Simulation summary

Within DFT-PBEsol, Ti₂Si₃C₅ (R3m, No. 160) is found to have a mean atomic volume of 11.3 Å³ per atom. Ba₂SrV₂O₈ (R3̄m, No. 166) was studied in DFT-HSE06, where its mean atomic volume equals 15.4 Å³ per atom. Within DFT-PBEsol, MnAuF₆ (R3̄, No. 148) is found to have a mean atomic volume of 13.1 Å³ per atom. Within DFT-r2SCAN, CdZn₅S₄Se₂ (P3m1, No. 156) is found to have a mean atomic volume of 21.5 Å³ per atom. Rb₃AgTe (P6₃/m, No. 176) was studied in SOGGA, where its mean atomic volume equals 42.3 Å³ per atom. Within PET-OMAD-S+D3(BJ) (machine-learned potential), ZnCdHg₂Te₄ (P4̄2m, No. 111) is found to have a mean atomic volume of 31.5 Å³ per atom. MoAs₂ (P6₃/mmc, No. 194) was studied in DFT-PBEsol, where its mean atomic volume equals 18.6 Å³ per atom. When MoAs2 (C2) is measured, the volume is 16.77 Å³/atom (diffraction). PoAlGaTe₄ (I4̄, No. 82) was studied in PET-MAD-S 1.6 (machine-learned potential), where its mean atomic volume equals 33.4 Å³ per atom. Within DFT-PBEsol, LuY₃Ag₂ (P4/mmm, No. 123) is found to have a mean atomic volume of 25.2 Å³ per atom. YBiSe₂F₂ (Pm, No. 6) was studied in r2SCAN+rVV10+SOC, where its mean atomic volume equals 20.5 Å³ per atom. Within MACE-MPA-0+D3(BJ) (machine-learned potential), Sr₄B₂O₆BrCl (P3m1, No. 156) is found to have a mean atomic volume of 17.5 Å³ per atom. Within PET-OMat-S (machine-learned potential), MoCo8 (I4/mmm) is found to have a mean atomic volume of 11.2 Å³ per atom. Within PET-OMat-S (machine-learned potential), Cs₂HgTe (Fm3̄m, No. 225) is found to have a mean atomic volume of 47.5 Å³ per atom. palmierite-type Sr₃V₂O₈ was studied in HISS+SOC, where its mean atomic volume equals 13.9 Å³ per atom. In experiments on it, the volume is 14.10 Å³/atom (diffraction). Within SCAN, ZrTe₂ (P2₁/m, No. 11) is found to have a mean atomic volume of 29.4 Å³ per atom. Within DFT-r2SCAN, LaGa6Al (P4/mmm) is found to have a mean atomic volume of 20.0 Å³ per atom.